Simulation summary

| Formula | Symmetry | Case | Method | Remark | Result | expt. |
|---|---|---|---|---|---|---|
| CsMnVF6 | No. 74 | - | DFT (r2SCAN) | - | maximum local spin moment 4.600 Bohr magnetons | - |
| TiCu3O4 | No. 10 | external pressure of 4.5 GPa | LAK | - | maximum local spin moment 0.655 Bohr magnetons | - |
| PbMnCl2I2 | - | sheet, +4.8% biaxial strain in its plane | HSE03 | - | maximum local spin moment 4.568 Bohr magnetons | - |
| MnAlP2S6 | - | free-standing 2D crystal | DFT (LDA) | - | maximum local spin moment 4.151 Bohr magnetons | - |
| Y2FeAlO6 | No. 225 | - | PBE+U | - | maximum local spin moment 4.319 Bohr magnetons | - |
| CuZrWO6 | P42nm | +2% biaxial strain in the (110) plane | DFT-PBEsol | - | maximum local spin moment 0.668 Bohr magnetons; mean in-plane stress (negative in compression) 5.725 GPa | - |
| CoNiF4 | No. 65 | +3.6% shear deformation between [001] and [010] | DFT-PBEsol | - | maximum local spin moment 2.544 Bohr magnetons | - |
| YNi2Ga | Pnma | - | DFT-PBE | - | maximum local spin moment 0.000 Bohr magnetons | - |
| SrMn2Ge2O8 | No. 1 | - | DFT (r2SCAN) | - | maximum local spin moment 3.730 Bohr magnetons | - |
| TiBiSc2O6 | R3 | - | DFT-PBEsol | - | maximum local spin moment 0.295 Bohr magnetons | - |
| rutile MnF2 | - | under biaxial strain of +2.4% in the (001) plane | PBE+U | not the ground state | maximum local spin moment 4.511 Bohr magnetons | unstrained MnF2 (rutile, P42/mnm): ordered moment = 5 μB (for Mn) |
| NaCu3F7 | C2/c | - | DFT-PBE | doubtful | maximum local spin moment 0.664 Bohr magnetons | - |
| Mn2HfTiO6 | No. 146 | - | DFT (r2SCAN) | - | maximum local spin moment 4.365 Bohr magnetons | - |
| CrSBr | - | sheet | PBE+U | - | maximum local spin moment 2.976 Bohr magnetons | - |
| CoNi2SO6 | No. 146 | - | AM05+U | - | maximum local spin moment 2.743 Bohr magnetons | - |
| α-NaVO3 | - | - | DFT (r2SCAN) | - | maximum local spin moment 0.000 Bohr magnetons | - |
| KNiTiF7 | Cmcm | - | DFT (r2SCAN) | - | maximum local spin moment 1.780 Bohr magnetons | - |
| MgLa2Ni9 | R3m | - | DFT-PBE | - | maximum local spin moment 0.240 Bohr magnetons | - |
| BaHgFeAs2 | No. 22 | - | RPBE | - | maximum local spin moment 3.074 Bohr magnetons | - |
| A15 V3Co | - | keeping the V3Rh lattice | DFT (LDA) | - | maximum local spin moment 0.000 Bohr magnetons | - |
| beta-Mn2V2O7 | C2/m | - | DFT (r2SCAN) | - | maximum local spin moment 4.364 Bohr magnetons | Mn2V2O7 (alpha, triclinic, P-1): ordered moment = 5.19 μB (single crystal, for Mn, 4 K, single-crystal neutron diffraction refinement) |
| TaCr6Sn2Ge4 | P6/mmm | - | DFT-PBE | - | maximum local spin moment 0.000 Bohr magnetons | - |
| Eu3CeO4 | No. 38 | external pressure of 15 GPa | hybrid DFT (HSE06) | - | maximum local spin moment 6.526 Bohr magnetons | - |
| Fe2PdNi | No. 156 | external pressure of 10 GPa | DFT-PBEsol | doubtful: a reported test of magnetic order or of stability may not show what is said of it | maximum local spin moment 2.618 Bohr magnetons | - |